formula & space group & system & theory & remark & result & observed \\
\hline
TiMoS4 & P-6m2 & - & LDA & doubtful & mean density of states in a window of roughly ±0.4 eV centred on E$_F$ 0.222 states/eV per atom & - \\
BiLi$_2$NbO$_6$ & R$\bar{3}$ & P$_{\mathrm{O}}$ center, 16.7% P doping & PBE & - & mean distance between the dopant and its 3 nearest neighbours 2.412 angstrom; volume change per atom 36.10 % & - \\
AlCo$_2$Nb (110) & P4/mmm & 7.8 Å slab & LDA & - & E$_{vac}$ − E$_F$ 4.4 eV & - \\
Ni$_3$Sn (100) & Pmmn & 4.2 Å slab & LDA & doubtful: it includes the strain energy of another functional's geometry & surface formation energy 1.8 J m⁻² & - \\
15R-silicon carbide & R3m & N$_{\mathrm{C}}$ center (site 1 of 5), 1 out of 20 & PBEsol & doubtful & energy of substitution -0.6 eV & - \\
tin monosulfide (SnS) & Pnma & (110) facet, 9.4 Å slab & HSE06@PBE & - & computed E$_g$ 1.1 eV & bulk SnS (orthorhombic layered, Pnma): band gap = 1.15 eV (80 K, optical absorption) \\
MoNbW (010) & Fmm2 & 6.8 Å slab & r2SCAN & - & surface formation energy 3.1 J m⁻² & - \\
Nb2AsP & Cm & (010) surface, 8.5 Å film & PBE & - & mean nearest-neighbor separation 2.496 angstrom; z$_{max}$ − z$_{min}$ of the slab's atomic positions 7.038 angstrom; minimum atomic pair distance r$_{min}$ 2.407 angstrom & - \\
marcasite-type osmium diphosphide (010) & Pnnm & 5.9 Å slab & r2SCAN & - & CBM depth below vacuum 4.9 eV & - \\
Cu2O & Pn-3m & (111) surface, 7.4 Å film & PBE & - & surface formation energy 0.8 J m⁻² & - \\
SC16 gallium arsenide (110) & - & 4.9 Å slab & WC & doubtful: the cells may differ in a second way, such as a distortion that only some of them made, so their differences needn't come from the stated change & E$_{vac}$ − E$_{VBM}$ 4.9 eV & GaAs (zinc blende, F-43m): ionisation energy = 5.5 eV (single crystal, (110) face, cleaved in UHV) \\
NTiZr & Pmn2$_1$ & - & PBEsol & - & computed E$_g$ 0.0 eV & - \\
AsGaInP & I2$_1$2$_1$2$_1$ & - & HSE06 & doubtful: it includes the strain energy of another functional's geometry & ΔE$_{mix}$ vs. P$\bar{4}$m2 InGaAs$_2$ and P$\bar{4}$m2 InGaP$_2$ 3.249 meV atom⁻¹ & - \\
orthorhombic PtSi & Pnma & (001) surface, 6.0 Å film & LDA & doubtful: it includes the strain energy of another functional's geometry & surface formation energy 1.8 J m⁻² & - \\
L12 Fe$_3$Pt & Pm$\bar{3}$m & - & MACE-MPA-0 (machine-learned potential) & - & ΔH$_f$ -0.1 eV per atom & - \\
Co2FeSi & Fm-3m & Ge substituting for Si, 25% Ge & PBE & doubtful & mean density of states in a window of roughly ±0.4 eV centred on E$_F$ 0.661 states/eV per atom; spin polarisation near the Fermi level -41.01 % & - \\